Benchmark for BaIrIn4 (Pmma)

Volume
- calculated, HISS: 25.15 Å³/atom
- calculated, DFT-HSE06: 25.44 Å³/atom
- calculated, DFT-r2SCAN: 25.63 Å³/atom
- calculated, rev-vdW-DF2: 25.47 Å³/atom
- calculated, PET-OMat-S (machine-learned potential): 26.18 Å³/atom
- calculated, DFT-PBEsol: 24.72 Å³/atom
- experiment: 25.03 Å³/atom (273 K, diffraction)